Zr3As (space group P42/n) by r2SCAN => degree of elongation of the equilibrium particle shape 1, flatness of the Wulff polyhedron 1, Wulff area ratio A_{hkl}/A_total for the dominant form 17 %, area-weighted mean surface energy from the Wulff construction 1.765 J/m^2, formation energy of a 5 nm nanoparticle -0.551 eV per atom, equilibrium morphology sphericity 0.97
CaGa(HPO4)(PO4)·2H2O (space group P21) by r2SCAN+rVV10 => volume 10.8 A^3/atom
Ni8Si (space group I4/mmm), (301) surface by r2SCAN (remark: on (301), next to Ni) => r2SCAN E_act for H2O_ads dissociation 0.96 eV, DFT-r2SCAN reaction barrier for H2O dissociation starting from the free molecule and clean surface 0.48 eV, final-state energy for H2O dissociation onto adjacent sites (r2SCAN) -1.14 eV, r2SCAN TS energy for H2O dissociation relative to the gas-phase molecule and clean surface 0.483 eV
CsTl4Bi2 (space group #136) by r2SCAN+rVV10 => volume 35.5 A^3/atom
Zr4TaN4 (001) surface (space group #87) by r2SCAN+rVV10 => vacuum work function 3.01 eV
orthorhombic perovskite praseodymium orthogallate by r2SCAN+rVV10 => volume 11.6 A^3/atom
Ga2MoO6 (space group #136), B interstitial (B_i) by r2SCAN (remark: may include the filling of a band) => binding energy for single-B insertion 3.70 eV
Ti5N2 (11-1) surface (space group #15) by PBEsol => vacuum work function 3.38 eV
Bi2Si2O7 (space group #14) by HSE06 => calculated E_gap 3.93 eV
Ba2GeO4 (dibarium germanate) (space group #33), (100) face by r2SCAN => surface energy σ 0.74 J/m^2
Zn2GeTe4 (space group I-42m), (001) surface by r2SCAN+rVV10 => surface energy σ 0.48 J/m^2
NiAl8W7O32 (space group #5) by r2SCAN+U => bulk elastic modulus 231 GPa
Ba4SnRu3O12 (space group #166) by r2SCAN (remark: the magnetic order is undecided) => magnetic moment per atom 0.00 μ_B/atom
CsGaO2 (space group #122) by HSE06 => calculated minimum vertical gap between the valence and conduction bands 4.90 eV, calculated electronic band gap E_g with SOC included 4.88 eV
SrAg9Zn2 (space group I41/amd), (110) surface by r2SCAN => vacuum work function 3.69 eV
NiVTe2 (space group #53) by r2SCAN+rVV10 => ΔH_f -0.40 eV per atom
LiY5Mo2O12 (space group #8) by r2SCAN+U => volume 12.7 A^3/atom
Ti4FeNi (space group #216) by r2SCAN => density 5.63 g/cc, E_hull (compound itself excluded from the hull) 8 meV per atom, E_coh 4.88 eV per atom, total DOS at the Fermi energy 0.55 per eV per atom
pyrochlore Y2Mn2O7 by r2SCAN => density 5.47 g/cc, E_hull (compound itself excluded from the hull) -76 meV per atom, E_coh 6.09 eV per atom
Sr2FeTaO6 (space group #14), neutral missing O atom (VO) by r2SCAN+U => change in net magnetic moment per vacancy 0.00 μ_B
GeSe2 (space group P42/nmc) by HSE06 => calculated minimum vertical gap between the valence and conduction bands 1.21 eV; vs lab value: GeSe2 (P21/c): band gap = 2.74 eV (at an unstated temperature)
Ba3In2O5Te (space group #51), spin polarisation off by r2SCAN => ΔH_f -2.29 eV per atom
Ba6Ru3O12Cl2 (space group P-3m1) by r2SCAN => bulk elastic modulus 60 GPa
Mg4Cd8Zn4OTe15 (space group P1) by HSEsol => magnetic moment per atom 0.00 μ_B/atom
Sr16Rh8Ta7SbO48 (space group #87) by r2SCANh => calculated electronic band gap E_g with SOC included 2.29 eV, density 7.32 g/cc, E_hull (compound itself excluded from the hull) 3 meV per atom
Ca2Ti3O8 (space group #12), ion: H, by: interstitial, directions: 3 by r2SCAN (on a learned potential's structures, which DFT didn't relax again where its forces were small, with any size correction from that potential's own relaxations) => activation barrier for interstitial hydrogen migration in three dimensions 0.937 eV
δ′-niobium mononitride by r2SCAN => G-modulus 212 GPa, elastic modulus 525 GPa; vs lab value: NbN (hexagonal epsilon, P63/mmc): shear modulus = 201 GPa (ceramic, 300 K, ultrasonic measurements); NbN (hexagonal): Young's modulus = 480 GPa
TiCo7 (space group #225) by r2SCAN => bulk elastic modulus 192 GPa
Fe4Ni3 (space group P-1), (-211) surface by r2SCAN+rVV10 => surface energy σ 2.62 J/m^2
KNaLaTaO5 (space group #129) by r2SCAN => calculated E_gap 4.13 eV
Nb6Ni6Zn (space group #166) by r2SCAN => ΔH_f -0.23 eV per atom
Ra3Sn2S7 (space group #14) by r2SCAN+rVV10 => density 5.18 g/cc, E_hull (compound itself excluded from the hull) 3 meV per atom, E_coh 4.30 eV per atom